Simulation summary

Crystal & Space group & Theory & Remark & Result & measured \\
\hline
InNbO4 & P2/c & BEEF-vdW & - & ΔE$_f$ -2.2 eV atom⁻¹ & - \\
osmium diselenide & Pa$\bar{3}$ & r2SCANh & - & calculated smallest valence-to-conduction band separation at the same k-point 0.81 eV & - \\
spinel iron(II) chromite & - & MS2 & - & elastic modulus C$_{33}$ 250 GPa; elastic modulus C$_{44}$ 76.5 GPa; elastic modulus C$_{66}$ 76.5 GPa & C44 = 117 GPa (chromite, spinel, single crystal, 298 K) \\
half-Heusler LaPdBi & - & revPBE & - & elastic modulus C$_{33}$ 114 GPa; elastic modulus C$_{44}$ 26.9 GPa; elastic modulus C$_{66}$ 26.9 GPa & - \\
cadmium silicon phosphide chalcopyrite & - & r2SCAN-L & - & cell volume per atom 21 Å³/atom & - \\
A15 trichromium silicide & - & revTPSS & - & ΔE$_f$ -0.4 eV atom⁻¹ & formation enthalpy = -30 kcal/mol (298 K) \\
TbIG (terbium iron garnet) & - & HSE & - & cell volume per atom 12 Å³/atom & volume = 12.02 Å³/atom (diffraction) \\
hexagonal lithium iodate & - & PBE+D3 & - & cell volume per atom 13 Å³/atom & volume = 13.44 Å³/atom (diffraction) \\
chalcopyrite manganese germanium diphosphide & - & PBE+D3 & D3 may have made this false & lattice constant a 5.467 Å; lattice parameter c 10.371 Å & - \\
tetragonal diiron boride & - & r²SCAN & - & ΔE$_f$ -0.2 eV atom⁻¹ & formation enthalpy = -66.9 kJ/mol, or -0.231 eV per atom (at 298 K) \\
ilmenite nickel(II) titanate & - & r2SCANh & in its own antiferromagnetic order & total magnetic moment per atom 0.0 μ_B/atom & saturation moment per atom = 0.446 μB (in a saturating field, 1.5 K, pulsed-field magnetisation) \\
CaZn$_2$ & Imma & revTPSS & - & ΔE$_f$ -0.2 eV atom⁻¹ & formation enthalpy = -22.5 kcal/mol (298 K) \\
BaSm$_2$CuO$_5$ & Pnma & r2SCAN+rVV10 & - & cell volume per atom 14 Å³/atom & volume = 14.42 Å³/atom (diffraction) \\
jamesonite Pb$_4$FeSb$_6$S$_{14}$ & - & AM05 & - & calculated bandgap 0.3 eV & - \\
Ni$_2$VGa & Fm$\bar{3}$m & HSEsol & - & ΔE$_f$ -0.4 eV atom⁻¹ & - \\
awaruite (FeNi$_3$) & - & r2SCANh & - & ΔE$_f$ -0.2 eV atom⁻¹ & - \\
antifluorite Na2Se & Fm-3m & BEEF-vdW & - & ΔE$_f$ -1.1 eV atom⁻¹ & formation enthalpy = -343.2 kJ/mol, or -1.186 eV/atom \\
calcium pyrotantalate & C2 & r2SCAN+D4 & - & ΔE$_f$ -3.4 eV atom⁻¹ & - \\
WAl$_4$ & Cm & OFR2 & - & cell volume per atom 16 Å³/atom & - \\
CsInCl$_3$ & I4/m & HSE06+D3 & - & ΔE$_f$ -1.7 eV atom⁻¹ & - \\
cubic Y2O3 & Ia-3 & B3LYP & - & lattice constant a 10.676 Å & a = 10.603 Å (cubic) \\
cubic Laves phase YRh$_2$ & - & PBE0 & - & lattice constant a 7.472 Å & a = 7.498 Å (MgCu2 type (C15)) \\
zirconium dodecaboride & Fm$\bar{3}$m & HSE06+D3 & - & isotropic modulus of rigidity 229 GPa; E (polycrystalline average) 528 GPa; ν$_{iso}$ 0.155; elastic modulus C$_{11}$ 477 GPa; elastic modulus C$_{12}$ 144 GPa; elastic modulus C$_{13}$ 144 GPa & C11 = 443 GPa (low-temperature measurement), C12 = 129 GPa (low-temperature measurement) \\
fcc strontium & - & rVV10 & - & isotropic modulus of rigidity 7.20 GPa; E (polycrystalline average) 18.3 GPa; ν$_{iso}$ 0.267; elastic modulus C$_{11}$ 15.9 GPa; elastic modulus C$_{12}$ 11.6 GPa; elastic modulus C$_{13}$ 11.6 GPa & shear modulus = 6.03 GPa, Young's modulus = 15.7 GPa (α (A1), 298 K), Poisson's ratio = 0.28 (α (A1), 298 K), C11 = 14.7 GPa (single crystal, 298 K), C12 = 9.9 GPa (single crystal, 298 K) \\
spinel LiTi$_2$O$_4$ & - & revPBE+D3 & - & cell volume per atom 10 Å³/atom & volume = 10.55 Å³/atom (diffraction) \\
La$_4$FeSb$_2$Se$_{10}$ & Pbcm & revPBE+D3 & D3 may have made this false & ΔE$_f$ -1.4 eV atom⁻¹ & - \\
pyrite-type osmium ditelluride & - & r²SCAN & - & ΔE$_f$ -0.1 eV atom⁻¹ & - \\
cubic lutetia & - & MS2 & - & cell volume per atom 14 Å³/atom & volume = 14.04 Å³/atom (diffraction) \\
α-germanium & - & revTPSS & - & lattice constant a 5.677 Å & a = 5.657 Å (diamond, 300 K) \\
TlSe-type thallium indium diselenide & - & DFT-LDA & - & elastic modulus C$_{33}$ 86.0 GPa; elastic modulus C$_{44}$ 15.3 GPa; elastic modulus C$_{66}$ 13.8 GPa & C33 = 83.54 GPa (single crystal, ultrasonic pulse-echo overlap), C44 = 11.88 GPa (single crystal, ultrasonic pulse-echo overlap), C66 = 11.24 GPa (single crystal, ultrasonic pulse-echo overlap) \\
CoGa$_3$ & P4$_2$/mnm & GGA-PBEsol & - & cell volume per atom 15 Å³/atom & volume = 15.33 Å³/atom (diffraction) \\
double perovskite Ba$_2$YbTaO$_6$ & - & revPBE & - & spin moment at the Yb site 0.82 μB & - \\